{"compound": "FeVSi", "space_group": "F-43m, #216", "method": "PET-OMat-S (machine-learned potential)", "remark": "without LO-TO splitting", "highest optical phonon frequency at Γ [cm^-1]": 333}
{"compound": "AgMn8O13", "space_group": "R-3, #148", "method": "PBE+U", "volume [A^3/atom]": 11.5}
{"compound": "Ba3HfTi2O9", "space_group": "P4/mmm", "system": "+2% uniaxial strain along [001]", "method": "rSCAN", "hole effective mass (harmonic mean over directions) [m_0]": 1.771}
{"compound": "MoSi2-type CuHf2", "method": "optB86b-vdW", "D(E) averaged from about 0.2 eV below to about 0.2 eV above E_F [states/eV per atom]": 0.498, "mean Fermi velocity ⟨v_F⟩ [10⁵ m/s]": 3.937}
{"compound": "LaAgO3", "space_group": "Pm-3m", "method": "GGA-PBE", "volume [A^3/atom]": 13.8}
{"compound": "α-FeBiO3", "system": "under 5 GPa pressure", "method": "PBEsol+U", "electron band mass [m_0]": 1.94}
{"compound": "Al3PAsSb", "space_group": "P3m1", "method": "MS2", "electron band mass [m_0]": 0.34}
{"compound": "SnSSe", "system": "sheet, +1.5% uniaxial strain in its plane, at right angles to a shortest lattice vector", "method": "HSE06@PBE", "ionization potential [eV]": 6.60}
{"compound": "rutile ZnF2", "space_group": "P42/mnm", "method": "GGA-PBEsol", "lowest optical-branch frequency at the BZ center (negative for an imaginary mode) [cm^-1]": 56.03}
{"compound": "cubic Si3N4", "method": "HSEsol", "theoretical electronic band gap [eV]": 4.66, "lab value": "band gap = 4.85 eV (powder, soft X-ray emission and absorption)"}
{"compound": "ordered Mg0.5Cd0.5GeO2", "space_group": "R3m, #160", "method": "vdW-DF-C09", "hole effective mass (harmonic mean over directions) [m_0]": 1.139}
{"compound": "ordered GeZr0.5Ti0.5O3", "space_group": "P4/mmm, #123", "method": "GGA-PBEsol", "hole effective mass (harmonic mean over directions) [m_0]": 1.506}
{"compound": "WMo", "space_group": "Cmme", "system": "+1.5% biaxial strain in the (001) plane, other dimensions held", "method": "EAM (force field)", "strain energy per atom [meV atom⁻¹]": 14.21, "average of the two in-plane principal stresses (tension taken as positive) [GPa]": 9.245}
{"compound": "L10 CuNi", "space_group": "P4/mmm, #123", "method": "GGA-PBE", "remark": "doubtful", "D(E) averaged from about 0.2 eV below to about 0.2 eV above E_F [states/eV per atom]": 1.202}
{"compound": "KInS2", "space_group": "I-42d", "method": "GGA-PBEsol", "theoretical direct band gap [eV]": 1.909}
{"compound": "NbBiK2O6", "space_group": "Fm-3m, #225", "method": "GGA-PBEsol", "remark": "doubtful: it includes the strain energy of another functional's geometry", "formation energy [eV/atom]": -1.89}